tetragonal C1 Si7 (I4̄2m) by r2SCAN (remark: without LO-TO splitting) -> ω_max(Γ) 692 cm^-1
rhombohedral Mg1 S4 Te2 Zn5 (R3) by vdW-DF-cx -> calculated minimum direct band gap 1.651 eV
tetragonal Ca1 Mn2 P2 (I4/mmm), -1% biaxial strain in the (001) plane by PBEsol -> mean density of states in a window of roughly ±0.2 eV centred on E_F 0.700 states/eV per atom, spin polarization near the Fermi level -38.39 %, largest single-site spin moment (m_max) 1.132 μ_B, E_MCA (positive: easy axis, negative: easy plane) 0.059 meV per atom, K_u 0.662 MJ/m³, orbital part of the moment on the most strongly magnetic element 0.012 μ_B; vs observed: unstrained Ca1 Mn2 P2 (P-3m1): ordered moment = 4.2 μB (single crystal, for Mn, 6 K, single-crystal neutron diffraction)
trigonal In2 Sn2 Te5 (P3m1), P3m1 order with 21% unlike pairs by rev-vdW-DF2 -> volume 31.6 Å³/atom
rhombohedral H1 S2 Ta1 (R3m) by r2SCAN+D3(BJ) -> calculated minimum direct band gap 2.478 eV
tetragonal Co2 Mg2 Sn1 (P4/mbm) by PBEsol -> minimum optical phonon frequency ω_min at the Γ point (imaginary modes negative) 64.92 cm^-1
K2CdGeO4 (I-4) by HSE06 -> calculated energy band gap 4.05 eV
orthorhombic Al1 Cu1 Ti2 (Pmmm), at 8 GPa by r2SCAN -> volume 14.2 Å³/atom
Ge2CuS3 (P-3m1) by WC -> volume 16.8 Å³/atom
MnFeNi2 (Pmmm) by PBEsol (remark: not the ground state) -> longest Ni–neighbour distance in the first coordination sphere 2.486 Å
monoclinic Co1 Fe2 Mn3 (P2/m), at 8 GPa by PBEsol -> volume 9.9 Å³/atom
Pt2Pd8MgInGe2 (I4/mmm), +1.2% biaxial strain in the (001) plane by r2SCAN -> mean density of states in a window of roughly ±0.4 eV centred on E_F 0.564 states/eV per atom, strain-induced change in total energy 2.249 meV per atom, average of the two in-plane principal stresses (tension taken as positive) 1.886 GPa